DFT results

formula  space group  case  theory  remark  result  experiment
demicheleite-(I) (BiSI)  Pnma  -  RPBE  it relaxed far from the starting structure  formation energy -0.4 eV/atom  formation enthalpy -116.3 kJ/mol, or -0.4018 eV/atom (powder, 298 K, decomposition pressure measurements)
cubic DyAs  #225  -  PBE0  -  lattice constant a 5.805 Å  a = 5.789 Å (NaCl structure)
zinc-blende BP  #216  -  vdW-DF3-opt2  -  formation energy -0.4 eV/atom  formation enthalpy -115.5 kJ/mol (cubic, 298 K)
monoclinic Cu₂GeS₃  -  -  B3LYP  -  elastic constant C33 122 GPa; elastic constant C44 30.5 GPa; elastic constant C66 37.6 GPa  -
monoclinic LiBO₂  -  -  HSE06+D3  -  volume 9 Å³/atom  volume 9.26 Å³/atom (diffraction)
BiO(IO3)  Pca21  -  BLYP  -  lattice constant a 5.887 Å; lattice constant b 11.543 Å; lattice constant c 5.961 Å  a = 5.658, b = 11.039, c = 5.748 Å (296 K, diffraction, on the paper's own axes)
orthorhombic BaH₂  #62  -  optB86b-vdW  -  computed least direct gap 3.39 eV  -
orthorhombic BaZnF₄  #36  -  r2SCAN, Reuss's bound, as under hydrostatic pressure  -  bulk modulus 58 GPa  -
orthorhombic Ba₃Gd₂P₄S₁₆  #60  -  RPBE  -  spin moment of Gd 6.90 μB  -
rock-salt SrS  Fm-3m  -  r2SCAN0  -  static dielectric constant 10  static permittivity 9.4
lime (CaO)  -  -  r2SCAN0  of the electrons alone, at long wavelengths  refractive index 1.79; birefringence 0.000  refractive index 1.837 (lime, cubic, at 589 nm)
orthorhombic MoBr₃  #59  -  LDA  -  magnetic moment 0.0 μB/atom  -
monoclinic Bi₂Hg₃S₂Cl₈  #12  geometry optimized at the r²SCAN+rVV10 level  HSE06 with spin-orbit coupling  -  computed least direct gap 3.37 eV  band gap 3.26 eV (optical measurement)
t-Na₃PS₄  -  -  B3LYP  -  lattice constant a 7.077 Å; lattice constant c 7.234 Å  a = 6.952, c = 7.076 Å (tetragonal)
cubic ZrB₁₂  #225  -  vdW-DF3-opt2  -  formation energy -0.2 eV/atom  -
chalcopyrite AgInSe₂  #122  -  PBE0  -  formation energy -0.6 eV/atom  formation enthalpy -241.8 kJ/mol, or -0.6265 eV/atom
cubic TiRh₃  #221  -  PBE  -  longitudinal speed of sound 6.23 km/s; transverse speed of sound 3.52 km/s; Debye temperature 477 K  Debye temperature 526 K (calorimetric)
monoclinic MoF₅  #12  -  LAK  -  spin moment of Mo 0.49 μB  -
rhombohedral Na₃Li(SO₄)₂·6H₂O  #161  -  HSE06  -  lattice constant a 8.459 Å; lattice constant c 30.341 Å  a = 8.44, c = 30.19 Å
cubic ErPdSb  #216  -  SCAN  -  elastic constant C33 175 GPa; elastic constant C44 58.9 GPa; elastic constant C66 58.9 GPa  -
ScF3  Pm-3m  -  RPBE  -  bulk modulus 82 GPa  bulk modulus 60 GPa (powder, high-pressure diffraction in silicone oil)
orthorhombic Rb₂CuCl₄  #64  -  r2SCAN  -  volume 29 Å³/atom  volume 28.70 Å³/atom (diffraction)
monoclinic Ba₂V₄Te₃O₁₈  #15  -  B3LYP  it relaxed far from the starting structure  volume 17 Å³/atom  volume 15.09 Å³/atom (293 K, diffraction)
δ-Y₂S₃  #11  -  optB86b-vdW  -  formation energy -2.2 eV/atom  formation enthalpy -1180 kJ/mol (298 K)